According to GGA-PBEsol, TiCrSe2 in P-3m1 has a magnetic moment of 1.0 μB per atom.
According to GGA-PBEsol, CuSeO4 in Cmcm (+0.75% uniaxial strain along [100]) has a magnetic moment of 0.2 μB per atom.
At the GGA-PBEsol level, pyrochlore Y2Mn2O7 (spins ferromagnetic) shows a magnetic moment of 0.5 μB per atom. Experimentally, Y2Mn2O7 (Fd-3m) has a saturation moment per atom of 0.4818 μB (powder, 5 K, magnetization versus field).
According to GGA-PBEsol, Fe2AlO4 spinel (-1.5% biaxial strain in the (111) plane) has a magnetic moment of 1.3 μB per atom.
At the PBE+U level, Ag5FeSi2O8 in C2 shows a magnetic moment of 0.3 μB per atom.
According to GGA-PBEsol, AgCrS2 in R3m has a magnetic moment of 0.8 μB per atom.
At the LDA level, Co3NiTe4 in P2/m (on the lattice of Co3PdTe4) shows a magnetic moment of 0.0 μB per atom.
At the vdW-DF level, Hf2ZrCr2N5 in I4/mmm shows a magnetic moment of 0.6 μB per atom.
At the PBE+U level, TlCrTaO6 in Ima2 shows a magnetic moment of 0.0 μB per atom.
According to GGA-PBE, HfTi2VN4 in P2/m (on the lattice of HfTi2NbN4) has a magnetic moment of 0.1 μB per atom.
According to GGA-PBE, Mn3Sn in I4/mmm (+2.4% biaxial strain in the (001) plane) has a magnetic moment of 0.2 μB per atom.
At the GGA-PBE level, bcc Fe in Im-3m shows a magnetic moment of 2.1 μB per atom. Measurements on it find a saturation moment per atom of 2.22 μB (ground state).
According to GGA-PBE, Sr2ZrMnO6 in P4/mmm (remark: not the ground state) has a magnetic moment of 0.3 μB per atom.
According to GGA-PBEsol, Li3FeN2 in Ibam (at 8 GPa) has a magnetic moment of 0.1 μB per atom.
At the GGA-PBE level, MoCrS6 in Fm-3m shows a magnetic moment of 0.2 μB per atom.
According to AM05, Co2Pd in P-6m2 has a magnetic moment of 1.3 μB per atom.